LiCrSi2O6 (C2/c): calculated and measured properties

Volume: calculated: PBE+U 10.65 Å³/atom; r2SCAN+U 10.21 Å³/atom; r2SCAN+U+rVV10 10.11 Å³/atom; PBE 10.5 Å³/atom; r2SCAN 10.19 Å³/atom; r2SCAN+rVV10 10.1 Å³/atom; HSE06 10.21 Å³/atom | lab: 10.15 Å³/atom (335 K, diffraction)